At the r2SCAN meta-GGA level, tetragonal LuSbTe (P4/nmm, #129) shows a volume per atom of 27.1 Å^3/atom.
At the r2SCAN+rVV10 level, tetragonal Cd₄BeSe₅ (I-4, #82) shows a volume per atom of 25.6 Å^3/atom.
At the r2SCAN meta-GGA level, tetragonal LiGdS₂ (I4₁/amd, #141) shows a volume per atom of 21.2 Å^3/atom.
According to r2SCAN+U, FeAsO4 (Cc) has a volume per atom of 18.1 Å^3/atom. Experimentally, FeAsO4 (P21/c) has a volume of 12.36 Å³/atom (diffraction).
According to r2SCAN meta-GGA, tetragonal CaCu₂Si₂ (I4/mmm, #139) (no spin) has a volume per atom of 16.1 Å^3/atom. When CaCu2Si2 (I4/mmm) is measured, the volume is 16.32 Å³/atom (diffraction).
At the r2SCAN meta-GGA level, Rb2K4S3 (Ama2) shows a volume per atom of 31.7 Å^3/atom.
At the DFT (PBEsol) level, tetragonal SmTlPb₂ (P4/mmm, #123) shows a volume per atom of 27.4 Å^3/atom.
At the r2SCAN+U+rVV10 level, tetragonal Sr₂FeO₃Br (P4/nmm, #129) shows a volume per atom of 16.7 Å^3/atom. Measurements on it find a volume of 16.72 Å³/atom (diffraction).